When CeRhCd2In3 [P-4m2] is calculated with GGA-PBE, the magnetic moment is 0.1 μB per atom.
We ran PBE+D3(BJ) on HfVPtTe6 [P3m1] (+1.5% equibiaxial strain in (0001)) and found that its magnetic moment is 0.2 μB per atom.
We ran GGA-PBEsol on HfCrN [Cmmm] and found that its magnetic moment is 0.3 μB per atom.
When Cd3Mn2Te5 [R-3m] (FM state) is calculated with GGA-PBE, the magnetic moment is 0.9 μB per atom.
When Ba2LaRuO6 [P-1] (+1% strain applied along the [100] axis) is calculated with GGA-PBEsol, the magnetic moment is 0.3 μB per atom.
We ran GGA-PBEsol on MnSn [P4/mmm] and found that its magnetic moment is 1.7 μB per atom.
We ran r²SCAN on sodium ferrite [C2/m] ((100) in-plane biaxial strain of +2.4%, no out-of-plane cell relaxation) and found that its magnetic moment is 0.0 μB per atom. In the lab, unstrained NaFeO2 (R-3m) shows a saturation moment per atom of 1.25 μB (in a saturating field, pulsed-field magnetization to 25 T).
When YCr4B4 [Ccce] is calculated with GGA-PBE, the magnetic moment is 0.0 μB per atom.
When MnVN2Br2 [P-6m2] (+0.75% biaxial strain in the (0001) plane) is calculated with LDA, the magnetic moment is 0.9 μB per atom.
When Ba2ZnOsO6 [Fm-3m] (at 3 GPa) is calculated with HSE03, the magnetic moment is 0.2 μB per atom.
When a 2D sheet of vanadium(IV) telluride (uniaxial strain of +2.25% in the sheet plane, transverse to the shortest primitive vector, no Poisson relaxation) is calculated with LDA, the magnetic moment is 0.2 μB per atom.
When D022 VPt3 [I4/mmm] is calculated with GGA-PBEsol, the magnetic moment is 0.1 μB per atom. In the lab, it shows a saturation moment per atom of 0.025 μB (4.2 K, high-field magnetization to 150 kOe).
We ran PBE+D3(BJ) on VSSe [P3m1] and found that its magnetic moment is 0.3 μB per atom.
We ran r²SCAN on a 2D sheet of SnNiBr4 and found that its magnetic moment is 0.3 μB per atom.
We ran GGA-PBEsol on CoAg [Cmmm] and found that its magnetic moment is 0.9 μB per atom.
When YMnSi [P4/nmm] is calculated with r²SCAN, the magnetic moment is 0.7 μB per atom.
When CuAl2-type CrSb2 [I4/mcm] (spins alternating (110) planes) is calculated with revTPSS, the magnetic moment is 0.0 μB per atom. In the lab, CrSb2 (I4/mcm) shows a saturation moment per atom of 0.4 μB (saturation moment).
We ran GGA-PBEsol on a 2D sheet of CdFeBr4 (with the lattice vectors of MnFeBr4) and found that its magnetic moment is 0.7 μB per atom.
We ran r²SCAN on VNbO4 [I-4m2] and found that its magnetic moment is 0.3 μB per atom.
When CoTi [Pm-3m] (with the lattice vectors of CoFe) is calculated with WC, the magnetic moment is 0.0 μB per atom.
When Sr2FeAlO5 [Ima2] is calculated with PBE+U, the magnetic moment is 0.0 μB per atom.
We ran PW91 on Co4Al3Fe [P4/mmm] and found that its magnetic moment is 0.7 μB per atom.
We ran r²SCAN on SrCoAsO5 [C2] and found that its magnetic moment is 0.2 μB per atom.
We ran rev-vdW-DF2 on VMoSe3Te [P3m1] (with the lattice vectors of WMoSe3Te) and found that its magnetic moment is 0.1 μB per atom.